Measurements on HgS (F-43m) find a volume of 25.05 Å³/atom (diffraction). At the PET-MAD-S 1.6 (machine-learned potential) level, wurtzite HgS shows a mean atomic volume of 26.2 Å^3/atom.
According to EAM (force field), NiPtFe2 (#123) (3 + 3 superlattice) (remark: doubtful: it relaxed to a cell whose proportions differ from the given one's by over 8%) has a mean atomic volume of 12.0 Å^3/atom.
According to BLYP, Cu3RhN (#221) has a ΔE_f of 0.26 eV atom⁻¹.
According to HSE06@PBE, an atomically thin sheet of Al2TeSe (two layers, parallel, Se over Te) (remark: doubtful) has an electron affinity of 3.41 eV.
At the revPBE+D3 level, an atomically thin sheet of SnS2 shows an electron affinity of 5.11 eV.
At the SevenNet-0 (machine-learned potential) level, Hg2Zn2SeSTe2 (#156) (1 + 1 superlattice) shows a K_0 of 43 GPa.
According to PBE+D3(BJ), WVSe2Te2 (#156) has an average DOS within approximately ±0.4 eV of the Fermi level of 0.342 states/eV per atom, a spin polarization near E_F of -25.04 % and a maximum local spin moment of 0.763 μB.
At the PBE+D3(BJ) level, an atomically thin sheet of GaTe shows a ΔE_f of -0.23 eV atom⁻¹.
At the GLLB-SC level, Sn2Ge2SSe3 (#6) (4 + 4 superlattice) shows a calculated energy band gap of 0.94 eV.
According to GLLB-SC, Sn2SiGeC4 (#156) (1 + 1 superlattice) has a calculated energy band gap of 2.21 eV.
At the PET-OMat-S (machine-learned potential) level, TiTaC (#65) shows a largest normal-mode wavenumber at the simulation cell's Brillouin-zone center of 726.9 cm-1.
According to r2SCAN, Ga3AlP2SbAs (#6) (2 + 2 superlattice) has a direction-averaged hole mass m_h (harmonic mean) of 0.228 m0.